At the G₀W₀@r2SCAN level, KInClF₃ (Cmcm) shows a theoretical band gap by G0W0 of 7.96 eV.
At the r2SCAN level, the (10-12) surface of Ta6C2N (P-31m) shows a surface energy of 3.46 J/m2.
According to r2SCAN+rVV10, LaIrAs (I4₁md) has an energy of formation of -1.16 eV/atom.
According to rev-vdW-DF2, β-hafnium nitride iodide has a net moment of 0.00 μB/atom.
According to HSE06, CdBrCl (I4/m) has a theoretical least direct gap of 4.09 eV.
According to PBEsol, harmonic, SrSnAs₂ (I4/mcm) has a lowest optical phonon at Γ (negative if imaginary) by PBEsol of 56 cm⁻¹, a highest phonon at Γ without the LO shift by PBEsol of 217 cm⁻¹, a lowest phonon among the waves that double the cell (negative if imaginary) by PBEsol of 38 cm⁻¹, a most imaginary phonon (negative, or 0 if there is none) by PBEsol of 0 cm⁻¹, a top of the phonon spectrum by PBEsol of 217 cm⁻¹ and a mean phonon frequency by PBEsol of 124 cm⁻¹.
According to Quantum ESPRESSO (PBE, equivalent core), the HO–Si(NH)–S–Si–SH dimer on a surface strained by +2% has a N 1s shift of -1.48 eV and a Si 2p shift of the right atom of 0.93 eV.
According to r2SCAN, against HSE06's band edges, the point defect P_S in MgAu₂S₂ (P4₁2₁2) has a dopant's acceptor level above the valence-band top of 0.75 eV and a defect's deepest level, from the nearer band edge of 0.75 eV.
According to r2SCAN+D4, YOCl (R-3m) has a volume of 19.4 Å³/atom. In experiments on YOCl (P4/nmm), the volume is 16.75 Å³/atom (diffraction).
At the r2SCAN+rVV10 level, PbMgF₆ (R-3) shows a theoretical band gap of 4.02 eV.
According to DD-r2SCANH with spin-orbit coupling, CaBe₂As₂ (P-3m1) has a theoretical band gap of 1.34 eV.
At the RPBE level, Cu(111), 400 °C, 10000 Pa (remark: counted from water less hydrogen) shows an energy of adsorbed O of 1.04 eV.
According to PBEsol against the same mixture, CaNi4Ga2 (P42/mnm) (compare: mixture) has an energy in PBEsol above the mixture of its competing phases of 47 meV per atom.
At the r2SCAN level, BaCa(OCN)₄ (I-4) shows a net moment of 0.00 μB/atom.
At the r2SCAN+rVV10 level, AsTe₃ (P2₁/m) (spin polarization neglected) shows a volume of 28.9 Å³/atom.
According to r2SCAN, PaPt3Ge (P4mm) (remark: the magnetic order is undecided) has a largest atomic moment of 0.21 μB, a magnetisation of 0.03 T, a size of the spin polarisation at Fermi level of 7 % and a lead of parallel spins over the best other order of 2 meV per magnetic atom.
At the r2SCAN+rVV10 level, Sr₂TiGeO₆ (Fm-3m) shows a hole self-trapping energy of 0.18 eV and a depth of the self-trapped hole's level of 1.19 eV.
At the r2SCAN level, PbMg(CO₃)₂ (R-3) shows a static permittivity that screens a point charge of 13.6.
According to r2SCAN+U, Ba2BiNiO6 (Fm-3m) has a density of 7.65 g/cm³ and a states at Fermi level of 0.179 per eV per atom.
At the r2SCANh level, Sr₃H₂(BH₄)₂F₂ (P-1) shows a theoretical band gap of 4.27 eV.
According to r2SCAN, Sr₃O(CO₄) (Pnma) has a density of 4.93 g/cm³, an energy above competing phases of 57 meV/atom and a cohesive energy of 5.66 eV/atom.
At the HSE06 level, Ac₂O₂(SO₄) (C2/c) shows a theoretical least direct gap of 6.54 eV.
According to r2SCAN+rVV10, PbInCl7 (C2/m) has an energy of formation of -1.12 eV/atom.
According to PBE, the (001) surface of LaY (P4/nmm) has a work function of 2.68 eV.